When Ru₃Sb₃Sn₄ (Im3̄m, cubic) is calculated with r2SCAN, the shear modulus is 85 GPa and the Young's modulus is 208 GPa.
When ZnAlON (Pca21) is calculated with r2SCANh, the formation energy is -1.71 eV per atom.
When Al₄As₅In(201̄) surface (P2₁, monoclinic) is calculated with r2SCAN+rVV10, the surface energy is 0.82 J/m².
We ran r2SCAN on Y2Re3Ru (P63/mmc) and found that its shear modulus is 52 GPa and its Young's modulus is 144 GPa.
When Ca2YTe3 (P4/nmm) is calculated with r2SCAN+rVV10, the theoretical band gap is 0.00 eV.
When CdSe₂Zn (P4̄m2, tetragonal) is calculated with Boltzmann equation in r2SCAN+rVV10, the share of the lattice thermal conductivity that is tunnelling between modes at 300 K by the Boltzmann equation in r2SCAN is 1.16 %, the ratio of the best direction's lattice thermal conductivity to the worst's at 300 K by the Boltzmann equation in r2SCAN is 1.14, the lattice thermal conductivity in its worst direction at 300 K by the Boltzmann equation in r2SCAN is 6.11 W/(m K), the mean width of the phonons, as a share of their frequency, at 300 K by the Boltzmann equation in r2SCAN is 1.93 % and the mean lattice thermal conductivity in r2SCAN with dispersion forces at 300 K is 6.7 W/(m K).
When alpha-terbium metaborate is calculated with r2SCAN, the volume is 9.6 Å³ per atom. In experiments on it, the volume is 9.72 Å³/atom (293 K, diffraction).
When CsBaAsSe4 (Pnma) is calculated with r2SCAN+rVV10, the magnetic moment is 0.00 μB per atom.
When Mg₅Pd₅Sb (Pmm2, orthorhombic) is calculated with r2SCAN+rVV10, the magnetic moment is 0.00 μB per atom.
We ran PBEsol, with HSE06's band energies on GeSi4S6 (F-43m) (carriers: both) and found that its ambipolar mobility is 15 cm²/(V s).
When Ga2SbP (I-42d) is calculated with r2SCAN+rVV10, the density is 5.08 g/cm³, the energy above competing phases is 34 meV/atom and the cohesive energy is 3.43 eV/atom.
When antiperovskite Mn3NiN (Pm-3m) (double counting: fixed, bands: r2scan, kelvin: 600) is calculated with r2SCAN+DMFT at 600 K with a fixed double counting, the resistivity's change with a tenth of the assumed scattering rate is 1 %, the paramagnet's power factor at 600 K by DMFT is 0.0 μW/(cm K²) and the paramagnet's electronic thermal conductivity at 600 K by DMFT is 8.0 W/(m K).
When Zn3BeTe4 (P-43m) (temperature: 300) is calculated with Boltzmann equation in r2SCAN, the mean lattice thermal conductivity in r2SCAN at 300 K is 15.6 W/(m K), the lattice thermal conductivity in its worst direction at 300 K by the Boltzmann equation in r2SCAN is 15.64 W/(m K), the ratio of the best direction's lattice thermal conductivity to the worst's at 300 K by the Boltzmann equation in r2SCAN is 1.00, the mean width of the phonons, as a share of their frequency, at 300 K by the Boltzmann equation in r2SCAN is 0.65 % and the share of the lattice thermal conductivity that is tunnelling between modes at 300 K by the Boltzmann equation in r2SCAN is 1.09 %.
We ran r2SCAN on GaMnRh₂ (Fm3̄m, cubic) and found that its formation energy is -0.69 eV per atom.
We ran r2SCAN on CdMg₂Sb₆Sr₃Zn₃ (P31m, trigonal) and found that its bulk modulus is 44 GPa.
When B₄MgN₂OSc₄ (R3̄m, rhombohedral) is calculated with r2SCAN, the formation energy is -1.60 eV per atom.
We ran a learned potential, on a structure that the potential relaxed and DFT didn't on InMoO₆Sc (Pbcn, orthorhombic) and found that its volume by a learned potential, on a structure that it relaxed and DFT didn't is 11.61 Å³ per atom, its formation energy by a learned potential, on a structure that it relaxed and DFT didn't is -2.481 eV per atom and its energy above rivals by a learned potential, on a structure that it relaxed and DFT didn't is 50 meV per atom.
When Al₃C₄Ca₂ (R3̄m, rhombohedral) is calculated with r2SCAN, the density is 2.87 g/cm³, the energy above competing phases is 47 meV/atom and the cohesive energy is 5.33 eV/atom.
We ran HSE06 on BiS₆Ta₃ (P6₃22, hexagonal) and found that its formation energy is -1.08 eV per atom.
We ran r2SCAN on Cu2CoAlO4 (P-3m1) and found that its density is 5.85 g/cm³, its energy above competing phases is 0 meV/atom and its cohesive energy is 5.13 eV/atom.
We ran HSE06 on LaP₃Si (Pna2₁, orthorhombic) and found that its theoretical band gap is 1.08 eV.
When MgIn4Se7 (P21) is calculated with HSEsol, the formation energy is -0.77 eV per atom.
We ran Boltzmann equation in r2SCAN+rVV10 on Al₂MgN₄Si (Pmn2₁, orthorhombic) (temperature: 300) and found that its mean lattice thermal conductivity at 300 K by the Boltzmann equation in r2SCAN is 105.70 W/(m K), its lattice thermal conductivity in r2SCAN with dispersion forces at 300 K in the worst direction is 101.70 W/(m K), its ratio of the best direction's lattice thermal conductivity to the worst's at 300 K by the Boltzmann equation in r2SCAN is 1.08, its mean width of the phonons, as a share of their frequency, at 300 K by the Boltzmann equation in r2SCAN is 0.28 % and its share of the lattice thermal conductivity that is tunnelling between modes at 300 K by the Boltzmann equation in r2SCAN is 0.27 %.
When SiO₂ (silicon dioxide) (P3₂21, trigonal) (temperature: 300) is calculated with Boltzmann equation in PET-MAD, on a structure that the potential relaxed and DFT didn't, the mean lattice thermal conductivity at 300 K by the Boltzmann equation in a learned potential is 6.80 W/(m K), the lattice thermal conductivity in its best direction at 300 K by the Boltzmann equation in a learned potential is 10.36 W/(m K), the lattice thermal conductivity in its worst direction at 300 K by the Boltzmann equation in a learned potential is 5.02 W/(m K), the ratio of the best direction's lattice thermal conductivity to the worst's at 300 K by the Boltzmann equation in a learned potential is 2.07, the mean lattice thermal conductivity with one isotope of each element at 300 K by the Boltzmann equation in a learned potential is 6.82 W/(m K) and the mean width of the phonons, as a share of their frequency, at 300 K by the Boltzmann equation in a learned potential is 1.97 %. Experimentally, SiO2 (amorphous, fused silica) has a thermal conductivity of 1.4 W/(m K) (bulk).